According to DFT (r2SCAN), CrV2MoN4 (P-3m1) (P-3m1 order with 18% unlike pairs) has a volume of 9 Å³ per atom.
According to LAK, Ba2AgIn7 (P-4m2) (remark: doubtful: it includes the strain energy of another functional's geometry) has an energy of formation of -0.4 eV per atom.
According to r2SCAN+D3(BJ), 1T-NbSe2 (P-3m1) (+1.5% [0001]/[11-20] shear strain) has a mean distance to the nearest neighbour of 2.596 Å, a shortest distance from Nb to its first shell of neighbours of 2.596 Å and a longest distance from Nb to its first shell of neighbours of 2.599 Å.
At the OFR2 level, CdSnZn2Te4 (Ama2) (remark: doubtful: it includes the strain energy of another functional's geometry) shows an energy relative to the I-4 order of 2.435 meV/atom.
When TaS2 (P63/mmc) is measured, the volume is 19.18 Å³/atom (diffraction). According to LDA+SOC, TaS2 (Fmm2) (starting space group Fmm2) has a volume of 18 Å³ per atom.
At the PET-OMat-S (machine-learned potential) level, Mg3LiCu2 (P4/mmm) shows a volume of 17 Å³ per atom.
At the r2SCAN+D3(BJ) level, Hf4Pt4BiSb3 (Fmm2) shows a volume of 23 Å³ per atom.
According to PET-OMat-S (machine-learned potential), TiNb2Al (P42/mmc) has a lowest optical phonon at the zone centre (negative if imaginary) of 40.71 cm⁻¹.
At the PET-OMat-S (machine-learned potential) level, InAl2AsSb2 (Cm) (remark: without LO-TO splitting) shows a top optical phonon of 325 cm⁻¹.
According to HSE06+D3(BJ), C10H4Cl4N2O2 (C2/c) (6 GPa) has a computed band gap of 3.2 eV.
According to rVV10, C8O4Te2 (Pnnm) has a volume of 16 Å³ per atom.
According to hybrid DFT (HSE06), CsCl-type IrAl (biaxial ε∥ = -0.75%, (111) plane) has a computed band gap of 0.0 eV.
According to N12, Zr2IrRh3 (R-3m) has a density of states within about 0.2 eV of the Fermi level of 1.055 states/eV per atom.
According to rVV10, GeSb (R3m) has a density of states within about 0.2 eV of the Fermi level of 0.118 states/eV per atom, a shear modulus (Hill average) of 17.17 GPa, a Young's modulus (Hill average) of 43.75 GPa, an elastic constant C11 of 79.50 GPa, an elastic constant C12 of 25.95 GPa and an elastic constant C13 of 16.79 GPa.
Experimentally, ZrS2 (1T octahedral layered, P-3m1) has a band gap of 1.68 eV. According to HSEsol, ZrS2 (R-3m) has a computed band gap of 1.5 eV.
According to DFT (PBEsol), Cu2MnF6 (C2/m) has a density of states within about 0.2 eV of the Fermi level of 0.412 states/eV per atom, a spin polarisation near the Fermi level of 100 % and a largest spin moment on one atom of 3.380 μB.